Calculations on RbK₂Cu₃As₂ [No. 166] with r²SCAN yield a lattice constant a of 5.790 angstrom, a unit-cell edge length c of 20.70 angstrom, a ρ of 4.179 g/cc, a mean nearest-neighbor separation of 2.761 angstrom and an average nearest-neighbor distance around As (CN = 3) of 2.337 angstrom. Experiment gives Tl2MnSnTe4 (I-42m) a = 8.45 Å. With r²SCAN, we obtain for Tl₂MnSnTe₄ [No. 121] a lattice constant a of 8.648 angstrom, a unit-cell edge length c of 7.129 angstrom, a ρ of 6.807 g/cc and a mean nearest-neighbor separation of 2.976 angstrom.